A neutral phosphorus-on-arsenic antisite (P_As) in Ga₅PAs₂Sb₂ (I4̄m2) (30-atom cell) was studied in r²SCAN, where its calculated widest DOS gap near the Fermi level E_F equals 0.487 eV and its calculated energy separation between the highest filled and lowest empty states equals 0.487 eV. Bismuth-site manganese (Mn_Bi) in MgBi₂O₆ (P4₂/mnm) (1 in 8) was studied in HISS, where its calculated widest DOS gap near the Fermi level E_F equals 0.778 eV, its calculated energy separation between the highest filled and lowest empty states equals 0.767 eV, its total spin magnetic moment of the cell equals 2 μB and its largest single-site spin moment (m_max) equals 2.766 μB. Measurements on undoped MgBi2O6 (P42/mnm) find a band gap of 1.8 eV (powder, optical band gap). Within HSE12, LaAuO₃ (P2₁/m) is found to have a calculated widest DOS gap near the Fermi level E_F of 3.923 eV and a calculated energy separation between the highest filled and lowest empty states of 3.923 eV. Within r²SCAN+D3(BJ), sulfur-site selenium (Se_S) in BaMgS₂O₈ (R3̄) (1 in 8) is found to have a calculated widest DOS gap near the Fermi level E_F of 5.610 eV and a calculated energy separation between the highest filled and lowest empty states of 5.610 eV.